Computed values

Task: estimate the MACE-MPA-0 (machine-learned potential) result for PbGeO3 (space group R32).
Answer: minimum optical phonon frequency ω_min at the Γ point (imaginary modes negative) -36.42 cm⁻¹

Experiment gives WN (P-6m2) a volume of 10.23 Å³/atom (diffraction).
Task: estimate the RPBE result for WC-type WN.
Answer: V/N 10.5 A^3/atom

Task: estimate the PBE+D3(BJ) result for WMoS2Se2 (space group P3m1) (+1.2% biaxial strain in the (0001) plane) (remark: without LO-TO splitting).
Answer: highest phonon wavenumber at q = 0 (without LO–TO splitting) 433 cm⁻¹

Task: estimate the PET-MAD-S 1.6 (machine-learned potential) result for Hf2Ti2CN3 (space group Cm) (+1.6% biaxial strain in the (001) plane).
Answer: V/N 11.1 A^3/atom

Q: What does GGA-PBE give for RuAs4 (space group P21/c) (+2% biaxial strain in the (100) plane)?
A: The cell parameter a is 4.998 Å, the lattice parameter b is 5.194 Å, the unit-cell parameter c is 7.722 Å, the ρ is 6.739 g cm⁻³, the nearest-neighbor distance averaged over all atoms is 2.478 Å and the shortest As–X distance (X in the first shell) is 2.463 Å.

Q: What does MACE-MPA-0 (machine-learned potential) give for bismuth zirconium tungsten oxide (Bi2ZrWO8) (space group C2) (-1.2% biaxial strain in the (010) plane)?
A: The V/N is 13.8 A^3/atom.

Task: estimate the MACE-MPA-0 (machine-learned potential) result for intermetallic CuCo2Ni (space group Pmm2) (+1.12% shear strain between [100] and [001]).
Answer: E_strain 0.335 meV atom⁻¹ and shear stress 0.862 GPa

Task: estimate the CHGNet 0.3.0 (machine-learned potential) result for intermetallic CoAuIn4 (space group R-3m) (+1.2% biaxial strain in the (10-10) plane) (remark: doubtful: it relaxed to a cell whose proportions differ from the given one's by over 8%).
Answer: E_strain 0.384 meV atom⁻¹ and avg. in-plane stress (+ = tension) 0.249 GPa

Task: estimate the GGA-PBE result for 15R-ZnS (space group R3m) (-2% biaxial strain in the (0001) plane).
Answer: perpendicular strain ε⊥ along the (0001) normal 1.206 %

Q: What does DFT-LDA give for scandium gallium zinc oxide (ScGaZnO4) (space group R3m)?
A: The V/N is 11.0 A^3/atom.

Task: estimate the GGA-PBEsol result for molybdenum hafnium carbide (MoHfC2) (space group P-3m1) (on the lattice of MoCrC2).
Answer: nearest-neighbor distance averaged over all atoms 2.085 Å and mean bond length between the Hf site and its 6 nearest neighbours 2.173 Å

Task: estimate the SevenNet-0 (machine-learned potential) result for Al2InGaO6 (space group R3) (-1% biaxial strain in the (0001) plane).
Answer: E_strain 2.705 meV atom⁻¹ and avg. in-plane stress (+ = tension) -4.385 GPa

Task: estimate the MACE-MPA-0 (machine-learned potential) result for indium scandium oxide (InScO3) (space group P3m1).
Answer: V/N 12.2 A^3/atom

Q: What does PET-MAD-S 1.6+D3(BJ) (machine-learned potential) give for calcium tungsten molybdenum oxide (Ca2WMoO8) (space group C2) (-2.4% uniaxial strain along [010])?
A: The E_strain is 0.623 meV atom⁻¹ and the uniaxial stress (+ tensile, − compressive) is -0.426 GPa.

Q: What does GGA-PBE give for rubidium indium zirconium oxide (RbInZr2O6) (space group I-42m)?
A: The E_f is -2.54 eV atom⁻¹.

Q: What does MACE-MPA-0 (machine-learned potential) give for bismuth tantalum selenide (BiTaSe4) (space group Cmmm) (remark: without LO-TO splitting)?
A: The highest phonon wavenumber at q = 0 (without LO–TO splitting) is 216 cm⁻¹.

Task: estimate the GGA-PBE result for lithium nickel tungsten oxide (Li2NiW2O8) (space group P-1).
Answer: longest center-to-vertex distance in the W coordination polyhedron 2.289 Å

Task: estimate the GGA-PBEsol result for PdNiGeSi (space group P4mm) (remark: without LO-TO splitting).
Answer: highest phonon wavenumber at q = 0 (without LO–TO splitting) 294 cm⁻¹

Task: estimate the GGA-PBE result for ordered Mg0.5Cd0.5Se (space group R3m).
Answer: cell parameter a 4.315 Å, unit-cell parameter c 21.07 Å, ρ 4.322 g cm⁻³, nearest-neighbor distance averaged over all atoms 2.619 Å, shortest Se–X distance (X in the first shell) 2.598 Å and longest center-to-vertex distance in the Se coordination polyhedron 2.679 Å

Q: What does optB88-vdW give for titanium rhenium selenide (TiReSe4) (space group P21/m)?
A: The V/N is 22.1 A^3/atom.

Q: What does GGA-PBE give for ZrHf3O8 (space group I-42d)?
A: The V/N is 14.4 A^3/atom.

Q: What does GGA-PBEsol give for sodium manganese oxide (NaMnO2) (space group P-1) (-1.2% biaxial strain in the (001) plane)?
A: The longest center-to-vertex distance in the Na coordination polyhedron is 2.396 Å and the perpendicular strain ε⊥ along the (001) normal is 0.689 %.

Q: What does GGA-PBE give for a sheet of FeCuO4?
A: The net magnetic moment μ is 0.46 μ_B/atom.

Q: What does HSEsol give for a 2D sheet of Cd2PCl (+0.8% uniaxial strain in its plane, at right angles to a shortest lattice vector)?
A: The calculated Eg (direct) is 0.629 eV.